compound & symmetry & method & result & experiment \\
\hline
C₁₂H₁₆Cs₂N₁₂O₁₆Zn & #12 & r²SCAN+rVV10 & m_e* (DOS) 3.4 m_0; N_C (300 K) 1.6e+20 per cm³; energy difference between the first and second conduction bands 0.10 eV; hole mass 14 m_0; density-of-states mass m_d* for holes 9.8 m_0; hole effective density of states (Nv) at 300 K 7.7e+20 per cm³ & - \\
Y₂PtAuAl₄ & #38 & r²SCAN & real part of the relative permittivity at 633 nm 2.8; imaginary relative permittivity (2nk) at 633 nm 26 & - \\
Sr2CoScPO3 & P4/nmm & r²SCAN & logarithmic volume derivative of the magnetic moment 0.71; bulk modulus −V(∂P/∂V) 104 GPa & - \\
K4NaCuAs2 & P63/mmc & r²SCAN+rVV10 & mean K Bader volume 25.0 Å³; mean Na Bader volume 13.4 Å³; mean Cu Bader volume 30.4 Å³; mean As Bader volume 52.8 Å³ & - \\
Cs₂TlMnBr₆ & #225 & r²SCAN+U+rVV10 & Cs-site V_zz -0.10 ×10²¹ V/m²; η of the EFG at Cs 0.00; magnitude of the Cs quadrupole coupling constant 0.0082 MHz; highest nuclear quadrupole resonance frequency of cesium 0.0017 MHz; Tl-site V_zz 0.95 ×10²¹ V/m²; η of the EFG at Tl 0.00 & - \\
Ir₃Ga & #44 & r²SCAN & plasma energy 5.14 eV; Fermi velocity v_F (rms) 4.24 ×10⁵ m/s; figure of merit ρ_0λ 9.23 ×10⁻¹⁶ Ω m²; lowest plasma frequency ω_p 3.22 eV; largest principal plasma frequency 6.63 eV; ρλ product along the best axis 6.16 ×10⁻¹⁶ Ω m² & - \\
Ba₂Sr₃Sb₄ & #14 & r²SCAN+rVV10 & hydrostatic pressure coefficient of the energy gap -47.2 meV/GPa; calculated dE_g/d ln V 1.61 eV; calculated V(∂E_g^dir/∂V) 1.71 eV; bulk modulus −V(∂P/∂V) 34.2 GPa & - \\
Bi₂OF₄ & #15 & r²SCAN & F 2p PDOS per atom integrated over occupied states 5.6; occupied F 2p band centre relative to the VBM -2.83 eV & - \\
SrNbV₂O₈ & #164 & r²SCAN+U & bulk elastic modulus 77 GPa & - \\
Na₂ScCrF₈ & #65 & HSE06 & max. abs. magnetic moment per Cr atom (within atomic spheres) 2.40 μB & - \\
MgCuSn & #186 & r²SCAN & N(E_F) 0.45 per eV per atom & - \\
MnAu₄Al & #12 & r²SCAN with spin–orbit coupling & MCA constant 0.44 MJ/m³; MAE 0.27 meV per magnetic atom & - \\
ZrRh₂Al₅ & #139 & r²SCAN & 4d-projected local density of states at the Fermi level per eV per zirconium atom 1.27; 4d-projected local density of states at the Fermi level per eV per rhodium atom 0.70; 3p-projected local density of states at the Fermi level per eV per aluminum atom 0.22 & - \\
Ti3MoSn2 & Cmmm & r²SCAN & net magnetic moment μ 0.00 Bohr magnetons per atom & - \\
IrP₃O₉ & #2 & r²SCAN & m_h* along [011] 1.6 m_0 & - \\
sphalerite ZnTe & - & r²SCAN+rVV10 & shear modulus 25.2 GPa; Young's modulus of elasticity 65.1 GPa; Poisson ratio (ν) 0.29; density 5.70 g/cm3; bulk modulus −V(∂P/∂V) 52.2 GPa; elastic anisotropy index Aᵁ 0.71 & shear modulus 23.5 GPa, Young's modulus 61.3 GPa (bulk sample, nanoindentation), Poisson's ratio 0.3 (isotropic average of measured elastic constants), density 5.51 g/cm³ (300 K), bulk modulus 51 GPa (cubic ZnS type, mean cation polyhedral modulus, equals crystal's by symmetry) \\
YMg3Pt2 & C2/m & r²SCAN & cell volume per atom 20.6 Å3/atom & - \\
MgTi₂VO₆ & #146 & r²SCAN+U & Mg-site V_zz 0.61 ×10²¹ V/m²; η of the EFG at Mg 0.00; magnitude of the Mg quadrupole coupling constant 2.92 MHz; highest nuclear quadrupole resonance frequency of magnesium 0.877 MHz; V-site V_zz 1.16 ×10²¹ V/m²; η of the EFG at V 0.00 & - \\
Cs₂HPO₃ & #62 & r²SCAN shifted to the HSE06 gap & direct absorption onset at α = 1 μm⁻¹ 6.68 eV; calculated optical absorption onset relative to E_g 0.15 eV; direct absorption onset at α = 10 μm⁻¹ 7.34 eV; direct absorption coefficient at 589 nm 0.00 per μm; ideal solar cell efficiency η (thickness L = 0.5 μm, direct absorption) 0.0 % & - \\
double perovskite Eu₂MgIrO₆ & - & r²SCAN & Fermi-level DOS including spin-orbit effects 0.78 per eV per atom & - \\
NbMoTe₄ & #12 & r²SCAN+rVV10 & Fermi-level DOS including spin-orbit effects 0.42 per eV per atom & - \\
Cs₂MgCrBr₆ & #12 & r²SCAN+U+rVV10 & net magnetic moment μ 0.40 Bohr magnetons per atom & - \\
Cs2YbBr2F2 & I4/mmm & r²SCAN+rVV10 shifted to the HSE06 gap & ordinary refractive index at 589 nm 1.67; refractive index n in the crystallographic c direction at λ = 589 nm 1.73 & - \\
ordered Y₃PtTe₁.₅S₀.₅ & #12 & r²SCAN+rVV10 & 44 component of the elastic stiffness tensor in Voigt notation 38.9 GPa; 55 component of the elastic stiffness tensor in Voigt notation 38.8 GPa; 66 component of the elastic stiffness tensor in Voigt notation 34.9 GPa; 15 component of the elastic stiffness tensor in Voigt notation -14.9 GPa; 25 component of the elastic stiffness tensor in Voigt notation 14.2 GPa; 35 component of the elastic stiffness tensor in Voigt notation -0.9 GPa & - \\